Simulation summary

formula  space group  case  experimental value  method  V/N [A^3/atom]
Al<sub>7</sub>W<sub>8</sub>TcO<sub>32</sub>  Cm  -  -  r2SCAN+U  10.1
Ga<sub>8</sub>TaNb<sub>7</sub>O<sub>32</sub>  Cm  -  -  r2SCANh  12.3
trigonal GST147  -  -  -  vdW-DF3-opt2  31.4
Li<sub>3</sub>InNb<sub>8</sub>O<sub>22</sub>  P1  -  -  r2SCANh  12.2
tetragonal TmPd15In4  #123  -  -  r2SCAN  16.2
platinum digermanide  Cmce  -  PtGe2 (Pnnm): volume 17.39 Å³/atom (diffraction)  r2SCAN  17.5
NdCoGa  Pnma  no spin  -  r2SCAN  18.6
Pr2Ir3Al  R-3m  -  -  r2SCAN  19.0
AgCdGaTe3  Cm  -  -  r2SCAN  32.3
Er<sub>2</sub>Rh<sub>2</sub>Al  Immm  -  -  r2SCAN  19.4
zirconium titanate  P2/c  NM calculation  -  r2SCAN+rVV10  10.5
Zr<sub>10</sub>Al<sub>6</sub>N  P-31m  NM calculation  -  r2SCAN  20.3
YBiTe<sub>3</sub>  P2<sub>1</sub>/m  -  -  r2SCAN+D4  35.6
Cu2InBSe4  I-42m  -  -  r2SCAN  20.4
LaSn<sub>2</sub>  Cmmm  -  -  r2SCAN+rVV10  29.1
YNi<sub>4</sub>P<sub>2</sub>  P4<sub>2</sub>/mnm  -  -  r2SCAN  12.7
LiBeAs  P4/nmm  -  volume 14.57 Å³/atom (diffraction)  r2SCAN  14.4
Ti<sub>3</sub>WC<sub>4</sub>  R-3m  -  -  PBEsol  10.0
MnRu16Si15  Fm-3m  -  -  r2SCAN  12.4
MnAs<sub>2</sub>Se<sub>4</sub>  R-3m  -  -  r2SCAN+rVV10  22.4
Mg<sub>3</sub>Bi<sub>2</sub>O  Cmcm  -  -  r2SCAN+rVV10  21.5
Y10S19  P42/n  -  -  r2SCAN+rVV10  20.2
Y2Zr2N3  C2/m  -  -  r2SCAN  15.5
BaSnS<sub>3</sub>  Pnma  -  -  HSE06+D3  23.4